First-principles data

| compound | space group | functional | remark | result | expt. |
|---|---|---|---|---|---|
| GdMgOsH6 | F-43m | DFT (r2SCAN) | the magnetic order is undecided | maximum local magnetic moment 6.86 μB; magnetization 0.00 T; abs(P(E_F)) 0.0 %; energy of the lowest non-ferromagnetic order relative to the ferromagnetic state -1 meV per magnetic atom | - |
| tetragonal spinel copper chromite | - | hybrid DFT (HSE06) | - | maximum local magnetic moment 2.43 μB; magnetization 0.00 T; energy of the lowest non-ferromagnetic order relative to the ferromagnetic state -11 meV per magnetic atom | ordered moment 2.61 μB (for Cr, the total of its ferrimagnetic and antiferromagnetic components, at 2 K, by neutron diffraction, on a powder), saturation moment per atom 0.071 μB (tetragonal spinel (c/a < 1), approximate) |
| BaMn2N2 | I4/mmm | DFT (r2SCAN) | - | maximum local magnetic moment 3.28 μB; magnetization 0.00 T; energy of the lowest non-ferromagnetic order relative to the ferromagnetic state -670 meV per magnetic atom | - |
| Mn2FeNi2 | I4/mmm | DFT (r2SCAN) | - | maximum local magnetic moment 3.61 μB; magnetization 0.00 T; abs(P(E_F)) 0.0 %; energy of the lowest non-ferromagnetic order relative to the ferromagnetic state -72 meV per magnetic atom | - |
| LuRu2In | Fm-3m | DFT (r2SCAN) | - | maximum local magnetic moment 0.18 μB; magnetization 0.06 T; abs(P(E_F)) 15 %; energy of the lowest non-ferromagnetic order relative to the ferromagnetic state 0.6 meV per magnetic atom | - |
| Ba2PtS3 | Immm | r2SCAN+rVV10 | the magnetic order is undecided | maximum local magnetic moment 0.08 μB; magnetization 0.01 T; energy of the lowest non-ferromagnetic order relative to the ferromagnetic state 2 meV per magnetic atom | - |
| TiTa4W | P4/mmm | r2SCAN+rVV10 | - | maximum local magnetic moment 0.99 μB; magnetization 0.00 T; abs(P(E_F)) 0.0 %; energy of the lowest non-ferromagnetic order relative to the ferromagnetic state -60.3 meV per magnetic atom | - |
| Zr2TiZn3 | R-3m | DFT (r2SCAN) | - | maximum local magnetic moment 0.78 μB; magnetization 0.24 T; abs(P(E_F)) 30 %; energy of the lowest non-ferromagnetic order relative to the ferromagnetic state 14 meV per magnetic atom | - |
| Li7Mn2O6F3 | P-31m | r2SCAN+U | the magnetic order is undecided | maximum local magnetic moment 2.61 μB; magnetization 0.48 T; energy of the lowest non-ferromagnetic order relative to the ferromagnetic state 0.0 meV per magnetic atom | - |
| CrSeI | Pmmn | r2SCAN+rVV10 | the magnetic order is undecided | maximum local magnetic moment 2.94 μB; magnetization 0.43 T; energy of the lowest non-ferromagnetic order relative to the ferromagnetic state 0.0 meV per magnetic atom | - |
| VBe4C3 | R-3m | DFT (r2SCAN) | the magnetic order is undecided | maximum local magnetic moment 0.19 μB; magnetization 0.00 T; abs(P(E_F)) 0.0 %; energy of the lowest non-ferromagnetic order relative to the ferromagnetic state -2 meV per magnetic atom | - |
| Cs2MnVI6 | Fm-3m | r2SCAN+U | - | maximum local magnetic moment 4.62 μB; magnetization 0.24 T; energy of the lowest non-ferromagnetic order relative to the ferromagnetic state 8 meV per magnetic atom | - |
| CeFePN | P4/nmm | DFT (r2SCAN) | - | maximum local magnetic moment 2.50 μB; magnetization 0.00 T; abs(P(E_F)) 0.0 %; energy of the lowest non-ferromagnetic order relative to the ferromagnetic state -335 meV per magnetic atom | - |
| Eu3MgSi2O8 | P21/c | DFT (r2SCAN) | - | maximum local magnetic moment 6.70 μB; magnetization 1.22 T; abs(P(E_F)) 91 %; energy of the lowest non-ferromagnetic order relative to the ferromagnetic state 7 meV per magnetic atom | - |
| Be2PtSe3 | P-3m1 | DFT (r2SCAN) | the magnetic order is undecided | maximum local magnetic moment 0.36 μB; magnetization 0.04 T; abs(P(E_F)) 74 %; energy of the lowest non-ferromagnetic order relative to the ferromagnetic state 0.0 meV per magnetic atom | - |
| LaOsN | P42/mmc | DFT (r2SCAN) | the magnetic order is undecided | maximum local magnetic moment 0.12 μB; magnetization 0.03 T; abs(P(E_F)) 18 %; energy of the lowest non-ferromagnetic order relative to the ferromagnetic state 3 meV per magnetic atom | - |
| K2LiCrF6 | Fm-3m | r2SCAN+U | the magnetic order is undecided | maximum local magnetic moment 2.40 μB; magnetization 0.00 T; energy of the lowest non-ferromagnetic order relative to the ferromagnetic state 0.0 meV per magnetic atom | - |
| Cs2MnTe2 | Ibam | r2SCAN+rVV10 | - | maximum local magnetic moment 4.33 μB; magnetization 0.00 T; energy of the lowest non-ferromagnetic order relative to the ferromagnetic state -95 meV per magnetic atom | - |
| HfFeRu2 | Fm-3m | DFT (r2SCAN) | - | maximum local magnetic moment 3.40 μB; magnetization 0.83 T; abs(P(E_F)) 57 %; energy of the lowest non-ferromagnetic order relative to the ferromagnetic state 11 meV per magnetic atom | - |
| Sc3B2 | P-6m2 | DFT (r2SCAN) | the magnetic order is undecided | maximum local magnetic moment 0.44 μB; magnetization 0.16 T; abs(P(E_F)) 2 %; energy of the lowest non-ferromagnetic order relative to the ferromagnetic state 4 meV per magnetic atom | - |
| L10 iron platinum | P4/mmm | DFT (r2SCAN) | - | maximum local magnetic moment 3.29 μB; magnetization 1.49 T; abs(P(E_F)) 56 %; energy of the lowest non-ferromagnetic order relative to the ferromagnetic state 24 meV per magnetic atom | ordered moment 2.8 μB (for Fe, by neutron diffraction, on a bulk sample), net moment 1.7 μB/atom |
| niobium ditelluride | P63/mmc | DFT (r2SCAN) | the magnetic order is undecided | maximum local magnetic moment 0.67 μB; magnetization 0.00 T; abs(P(E_F)) 0.0 %; energy of the lowest non-ferromagnetic order relative to the ferromagnetic state 0.0 meV per magnetic atom | - |
| LiSc2CoC4 | Immm | DFT (r2SCAN) | the magnetic order is undecided | maximum local magnetic moment 0.54 μB; magnetization 0.00 T; abs(P(E_F)) 0.0 %; energy of the lowest non-ferromagnetic order relative to the ferromagnetic state -4 meV per magnetic atom | - |
| marcasite-type cobalt ditelluride | - | DFT (r2SCAN) | - | maximum local magnetic moment 1.17 μB; magnetization 0.17 T; abs(P(E_F)) 100 %; energy of the lowest non-ferromagnetic order relative to the ferromagnetic state 86 meV per magnetic atom | - |